Ba2ZnAs2 (#72) by MS1 => volume 31.0 Å3/atom; vs observed: volume = 30.14 Å³/atom (200 K, diffraction)
Cu3AsTe4 (#121), +2% [100] uniaxial strain by DFT (PBEsol) => volume 26.0 Å3/atom
Na3LuBr6 (R3) by DFT (PBEsol) => volume 29.9 Å3/atom
NaGeAs (#186) by PET-OMAD-S (machine-learned potential) => volume 23.2 Å3/atom
InGaAl2N4 (#38), -1.5% (001) biaxial strain by MACE-MPA-0 (machine-learned potential) => volume 11.9 Å3/atom
ZrS2Br2 (#12), +2% (001) biaxial strain by r2SCAN+D3(BJ) => volume 27.2 Å3/atom
Mg2SnO4 (C2/m) by WC => volume 12.8 Å3/atom
InGaZnO4 (#160) by DFT-LDA => volume 11.5 Å3/atom
YAlN2 (#156), -1.5% (10-10) biaxial strain by PET-OMAD-S (machine-learned potential) => volume 13.9 Å3/atom
NiAl2 (#225) by r2SCAN meta-GGA => volume 14.9 Å3/atom
CsNa2SbSe4 (#121) by r2SCAN meta-GGA => volume 33.9 Å3/atom
Sc6In3PN2 (C2/m) by r2SCAN meta-GGA => volume 18.7 Å3/atom